When SnSb₂S₂Te₂ (#119) is calculated with MACE-MPA-0 (machine-learned potential), the lowest optical-branch frequency at the BZ center (negative for an imaginary mode) is -208.4 1/cm.
When ZrTiN₂ (#187) is calculated with PBEsol, the E_form is -1.83 eV per atom.
When Ba₂CdB₆O₁₂ (#148) is calculated with PBE, the harmonic mean of the directional hole effective masses is 2.442 mₑ.
We ran RPBE on TaMnZn (#40) and found that its volume per atom is 14.4 Å³/atom.
We ran LDA on cadmium chloride (#166) (+4.5% shear deformation between [0001] and [1-100]) and found that its calculated E_gap is 3.24 eV. Measurements on unstrained CdCl2 (R-3m) find a band gap of 6.4 eV (single crystal, near-normal-incidence reflectance).
When β-bismuth monoiodide ((100)-plane biaxial strain: +3.6%, cell clamped out of plane) is calculated with r2SCAN+D3(BJ), the mean nearest-neighbour (NN) spacing is 3.105 Å, the minimum first-shell distance around Bi is 3.061 Å and the longest Bi bond length in the first coordination shell is 3.145 Å.
We ran PET-MAD-S 1.6 (machine-learned potential) on CuInTe2 (R-3m) and found that its shear modulus (VRH average) is 18.90 GPa, its aggregate Young's modulus Y (VRH) is 51.08 GPa, its elastic modulus C11 is 77.82 GPa, its elastic modulus C12 is 50.93 GPa, its elastic modulus C13 is 39.61 GPa and its elastic modulus C33 is 99.53 GPa. In the lab, CuInTe2 (chalcopyrite, I-42d) shows a Young's modulus of 64 GPa (ultrasound).
We ran optB88-vdW on TaSSe (#187) (in the MoSSe lattice) and found that its calculated E_gap is 0.00 eV. In the lab, unstrained TaSSe (phase not stated) shows a band gap of 0 eV (a metal, no gap).
We ran PET-OMat-S (machine-learned potential) on high-temperature tetragonal niobium oxyphosphate and found that its volume per atom is 12.7 Å³/atom. In experiments on NbPO5 (P4/n), the volume is 11.97 Å³/atom (diffraction).
When ditungsten nitride (#162) ((0001)-plane biaxial strain: -1%) is calculated with PBE (remark: doubtful), the DOS within ~0.2 eV of EF is 0.587 states/eV per atom.
When Ge₃Si (#156) is calculated with PBE0, the calculated E_gap is 1.39 eV.
When a two-dimensional structure of Bi₂SeTe₂ is calculated with HSEsol, the calculated E_gap is 1.40 eV.
When SnGeSi₂O₈ (#71) is calculated with rigid-ion Morse (force field), the lowest optical-branch frequency at the BZ center (negative for an imaginary mode) is -121.1 1/cm.
When MoRu₂Co (#123) (in the NbRu₂Co lattice) is calculated with PBE, the mean nearest-neighbour (NN) spacing is 2.696 Å and the mean distance d_avg of the 12 nearest atoms from the Mo site is 2.697 Å.
We ran EAM (force field) on WMo₂ (#164) (remark: without LO-TO splitting) and found that its highest Γ-point phonon frequency is 254 1/cm.
We ran LDA on cuprous aluminate (#99) and found that its volume per atom is 10.1 Å³/atom. When CuAlO2 (R-3m) is measured, the volume is 10.04 Å³/atom (diffraction).
We ran PBEsol on zinc-blende AlP (F-43m) (-1% biaxial strain in the (110) plane) and found that its calculated E_gap is 1.32 eV. Experiment gives unstrained AlP (F-43m) a band gap of 2.45 eV (300 K, indirect).
We ran PBE on TaMoC₂ (#187) and found that its E_form is -0.23 eV per atom.
When Hg2Cd2S3Se (P3m1) is calculated with WC, the E_form is -0.41 eV per atom.
We ran PET-OMat-S (machine-learned potential) on ReSSe (#186) (remark: doubtful: it includes the strain energy of another functional's geometry) and found that its E_form is -0.18 eV per atom.
We ran Stillinger-Weber (force field) on CdZnS₂ (#26) and found that its lowest optical-branch frequency at the BZ center (negative for an imaginary mode) is 84.39 1/cm.
When Ti₅Mo₂C₃N₄ (#44) ((100)-plane biaxial strain: +1.5%) is calculated with PBEsol, the lattice parameter a is 2.980 Å, the b lattice parameter is 4.315 Å, the c lattice constant is 21.48 Å, the volumetric mass density is 6.294 g/cm3, the mean nearest-neighbour (NN) spacing is 2.114 Å and the minimum first-shell distance around C is 2.090 Å.
When Li₂PbPSb (#99) is calculated with LDA (remark: doubtful), the DOS within ~0.2 eV of EF is 0.365 states/eV per atom.
When bismuth trifluoride (#221) is calculated with PBEsol, the volume per atom is 23.0 Å³/atom. When BiF3 (Fm-3m) is measured, the volume is 12.09 Å³/atom (295 K, diffraction).
We ran PBE on a two-dimensional structure of germanium selenide (remark: without LO-TO splitting) and found that its highest Γ-point phonon frequency is 231 1/cm.
We ran GFN1-xTB (tight binding) on a two-dimensional structure of carbon (biaxial strain ε∥ = +1.2%) and found that its lowest optical-branch frequency at the BZ center (negative for an imaginary mode) is 780.1 1/cm.
We ran SevenNet-l3i5+D3(BJ) (machine-learned potential) on ZrSiO4 (R-3m) and found that its E_form is -2.75 eV per atom. In experiments on ZrSiO4 (zircon, I41/amd), the formation enthalpy is -2033.4 kJ/mol.
We ran LDA on ScGe2InTe5 (P3m1) and found that its E_form is -0.43 eV per atom.
When In₃GaAl₂P₆ (#156) is calculated with GFN1-xTB (tight binding) (remark: without LO-TO splitting), the highest Γ-point phonon frequency is 390 1/cm.
When Ni₅Cu₃In₄ (#156) is calculated with SevenNet-0 (machine-learned potential) (remark: without LO-TO splitting), the highest Γ-point phonon frequency is 188 1/cm.
We ran r2SCAN on barium aluminum tantalate (#123) ((001)-plane biaxial strain: -1%) (remark: doubtful) and found that its me* is 0.43 mₑ.
We ran revPBE on L12 Ni₃Fe and found that its calculated E_gap is 0.00 eV.